Computed values

[HSE06+D3(BJ)] C26H10N4Te4 [P-1] (remark: doubtful): electron effective mass = 1.38 electron masses
[PBEsol] BiCs3As6Se12 [P-3]: volume = 31.3 Å³ per atom
[WC] LuCo2Ni [P4/mmm]: magnetic moment = 0.63 μB per atom
[MACE-MPA-0 (machine-learned potential)] SrHfSb2 [R-3m]: shear modulus (Hill average) = 31.34 GPa, Young's modulus (Hill average) = 78.24 GPa, elastic constant C11 = 93.88 GPa, elastic constant C12 = 24.82 GPa, elastic constant C13 = 38.51 GPa, elastic constant C33 = 75.27 GPa
[HSE06+D3(BJ)] HgS [P63/mmc]: computed band gap = 0.00 eV; vs experimental value: HgS (α (trigonal)): band gap 2.0 eV
[MACE-MPA-0 (machine-learned potential)] MnCu2SiSe4 [I-42m]: elastic constant C44 = 24.88 GPa, Poisson's ratio (Hill average) = 0.356, longitudinal speed of sound in a polycrystal = 4.139 km/s, transverse speed of sound in a polycrystal = 1.959 km/s, elastic Debye temperature = 233.9 K
[HSE06] Ca4N2Se [Cmcm], P = 15 GPa: longest distance from N to its first shell of neighbours = 2.486 Å, change in volume = -14.85 %
[HSE06] α-PbO2-type GeO2: computed band gap = 3.81 eV; vs experimental value: GeO2 (rutile, P42/mnm): band gap 4.68 eV (10 K, optical absorption)
[HSE06] PdKCsSi2 [P-6m2]: computed smallest direct gap = 1.009 eV
[mBEEF] AgLiNaF6 [P-31c]: computed band gap = 0.00 eV
[PBEsol] Ca2Au5Al2 [P4/mmm], +1% biaxial strain in the (100) plane: energy relative to the unstrained cell = 1.211 meV/atom, mean in-plane stress, positive in tension = 0.794 GPa
[OFR2] Cu5Ru3Nb8 [P4mm]: density of states within about 0.4 eV of the Fermi level = 0.751 states/eV per atom
[GW (G₀W₀@r²SCAN)] AgCdHgBSe4 [I-4], +2% uniaxial strain along [100]: computed smallest direct gap = 0.728 eV
[HISS] Ni5Mn4 [I4/mmm], (001) in-plane biaxial strain of +3% (remark: not the ground state): computed band gap = 0.00 eV
[MS-B86bl] HgZnSSe [P3m1], at the lattice parameters of CdHgSSe: computed band gap = 0.17 eV
[r2SCAN] GaMn4C2As [P-6m2], ferromagnetic (remark: doubtful): volume = 11.5 Å³ per atom
[HSE06] NiPdScLi [F-43m]: volume = 14.8 Å³ per atom
[HSE06] Se [Pm-3m]: bulk modulus = 82 GPa; vs experimental value: Se (hexagonal, P3121): bulk modulus 9.1 GPa (298 K)
[PBEsol] LiRbTeBr4Cl2 [C2], at the lattice parameters of CsLiTeBr4Cl2: elastic Debye temperature = 110.1 K
[SOGGA] MnAg3 [P4/mmm], +3.6% shear strain between [110] and [001]: magnetic moment = 0.00 μB per atom
[PBEsol] SnGe3 [P-4m2]: formation energy = 0.04 eV per atom
[r2SCAN] K2TeO2F4 [I4/m], at the lattice parameters of Rb2TeO2F4: elastic constant C33 = 28.92 GPa, elastic constant C44 = 7.61 GPa, Poisson's ratio (Hill average) = 0.180, longitudinal speed of sound in a polycrystal = 2.409 km/s, transverse speed of sound in a polycrystal = 1.504 km/s, elastic Debye temperature = 185.2 K
[r2SCAN] CaLaAgSe3 [P21/m]: density = 5.338 g/cm³, mean distance to the nearest neighbour = 2.849 Å, lattice constant a = 8.565 Å, lattice constant b = 4.188 Å, lattice constant c = 9.266 Å, β of the conventional cell = 101.3 °
[TASK] AgCu7 [P-6m2], (10-10) in-plane biaxial strain of +1.5%: density of states within about 0.2 eV of the Fermi level = 0.305 states/eV per atom